Calculated properties

Crystal  Space group  Method  Result  lab value
rhombohedral Au1 Cr1 S2  R-3m  r2SCAN+rVV10  energy of formation -0.74 eV/atom  -
monoclinic Li1 Mn1 O3  Cc  a test of r2SCAN's magnetic order (no splitting calculated)  mean altermagnetic splitting in HSE06 0.000 eV  -
orthorhombic Al1 Mn1 Ru1  Cmmm  DFT (r2SCAN)  volume 13.5 Å³/atom  -
trigonal Br6 Se8 Tl2 Zr5  P-3  r2SCAN+rVV10  net moment 0.00 μB/atom  -
tetragonal As2 Mg1 Mn2  P-4m2  DFT (r2SCAN)  calculated band gap 0.80 eV  -
tetragonal K1 Mn2 P2  I4/mmm  DFT (r2SCAN)  energy above competing phases -36 meV/atom; states at Fermi level 0.33 per eV per atom  -
monoclinic Ag1 Cl7 Ni2  P2/c  DFT (r2SCAN)  calculated least direct gap 0.34 eV  -
trigonal Au2 Gd1 Li1 P2  P-3m1  DFT (r2SCAN)  bulk modulus 68 GPa  -
rhombohedral Bi1 Fe1 O3  R3m  r2SCAN+U  density 7.99 g/cm³; energy above competing phases 23 meV/atom  Bi1 Fe1 O3 (R3c): density 8.4 g/cm³
tetragonal As2 Cu1 Y1  P4/nmm  DFT-PBE  volume 18.9 Å³/atom  volume 18.67 Å³/atom (293 K, diffraction)
CoMn2F6  P2/m  r2SCAN+U  largest atomic moment 4.27 μB; magnetisation 0.72 T; lead of parallel spins over the best other order -19 meV per magnetic atom  -
Sr2Ag2NiO2Se2  I4/mmm  DFT (r2SCAN)  largest atomic moment 1.52 μB; magnetisation 0.00 T; lead of parallel spins over the best other order -101 meV per magnetic atom  -
triclinic Be1 H7 La1 Mg1  P1  r2SCANh  calculated least direct gap 4.45 eV; density 2.92 g/cm³  -
orthorhombic F6 Pb1 Rb1 Sb1  Imm2  r2SCAN+rVV10  energy of formation -2.60 eV/atom  -
tetragonal Be4 Hg1 Te5  I-4  hybrid DFT (HSE06)  net moment 0.00 μB/atom  -
hexagonal AlPO4·6H2O  P63mc  r2SCAN+rVV10  energy of formation -1.51 eV/atom  -